| crystal | space group | system | theory | remark | result | expt. |
|---|---|---|---|---|---|---|
| Ga2InPAs2 | Imm2 | - | GFN1-xTB (tight binding) | - | modulus of rigidity (Hill average) 29.08 GPa; VRH-averaged elastic modulus E 75.87 GPa; Poisson's ratio (Voigt–Reuss–Hill average) 0.304; empirical Vickers hardness estimate 4.392 GPa; aggregate compressional wave velocity VP 4.540 km/s; isotropic aggregate VS 2.408 km/s | - |
| CdZn2Mg3O6 | Pm | -2.4% uniaxial strain along [010] | HSE06@PBE | - | calculated minimum direct band gap 2.744 eV | - |
| ZrSi | Fm-3m | - | LDA | - | V/N 19 Å^3/atom | ZrSi (Cmcm): volume 17.49 Å³/atom (diffraction) |
| In8TeSSe6 | R3m | - | PET-OMat-S+D3(BJ) (machine-learned potential) | - | C44 10.31 GPa; Poisson's ratio (Voigt–Reuss–Hill average) 0.267 | - |
| ZnSiN2 | P-6m2 | at 6 GPa | PBE+D3(BJ) | - | density of electronic states g(E) within roughly 0.2 eV on either side of the Fermi level 0.259 states/eV per atom; mean Fermi velocity ⟨vF⟩ 5.244 10⁵ m/s | - |
| PbZnEr | F-43m | +3% biaxial strain in the (001) plane | PBEsol | not the ground state | V/N 26 Å^3/atom | - |
| VCsOF4 | Pnma | - | PBE+U | - | formation enthalpy -3.0 eV/atom | - |
| FeLi4Te3O12 | P2 | - | PBE+U | - | formation enthalpy -1.8 eV/atom | - |
| TiO2 | P3121 | +1% uniaxial strain along [11-20], other dimensions held | PBE | - | strain energy Es 0.597 meV/atom; axial stress under uniaxial loading (tensile positive) 0.983 GPa | - |
| MgPbS2 | P3m1 | - | r²SCAN | - | crystal density 4.359 g/cm3; mean NN distance 2.544 Å; cell parameter a 4.081 Å; cell parameter along the c axis 7.808 Å; mean distance between the magnesium site and the 4 closest atoms 2.470 Å | - |
| ordered Ga0.875Al0.125P | P3m1 | -2% biaxial strain in the (0001) plane | PBEsol | - | hole effective mass (harmonic mean over directions) 0.289 m_e; strain energy Es 10.84 meV/atom; average in-plane normal stress (+ tensile, − compressive) -4.291 GPa | - |
| MgNi2P | Pnma | - | PBE | - | V/N 13 Å^3/atom | - |